BaCoO2 (P3121): theory against experiment

Lattice constant a
- lab: 5.85 Å (diffraction)
- calculated, DFT-HSE06: 5.889 Å
- calculated, DFT-r2SCAN: 5.854 Å
- calculated, DFT-PBEsol: 5.719 Å
- calculated, DFT (LDA): 5.619 Å
- calculated, PBE+U: 5.914 Å

Lattice constant c
- lab: 6.73 Å (diffraction)
- calculated, DFT-PBEsol: 6.751 Å
- calculated, DFT-r2SCAN: 6.748 Å
- calculated, DFT (LDA): 6.647 Å
- calculated, DFT-HSE06: 6.728 Å
- calculated, PBE+U: 6.754 Å

Néel temperature
- lab: 335 K (by magnetic susceptibility, on a powder)
- calculated, r²SCAN+U+rVV10 fit to orders, Monte Carlo: 181 K
- calculated, r²SCAN+U fit to orders, Monte Carlo: 177 K
- calculated, DFT-r2SCAN: 266 K

Volume
- lab: 16.62 Å³/atom (diffraction)
- calculated, DFT-r2SCAN: 16.55 Å³/atom
- calculated, DFT-PBE: 16.66 Å³/atom
- calculated, DFT-HSE06: 16.76 Å³/atom
- calculated, MACE-MPA-0 (machine-learned potential): 17.43 Å³/atom
- calculated, r²SCAN+rVV10: 16.32 Å³/atom
- calculated, rigid-ion Morse (force field): 17.29 Å³/atom
- calculated, DFT-PBEsol: 15.72 Å³/atom
- calculated, DFT (LDA): 15.15 Å³/atom
- calculated, vdW-DF2: 17.84 Å³/atom
- calculated, r²SCAN+U: 16.83 Å³/atom
- calculated, PBE+U: 17.05 Å³/atom
- calculated, PET-OMat-S (machine-learned potential): 17.47 Å³/atom
- calculated, r²SCAN+U+rVV10: 16.61 Å³/atom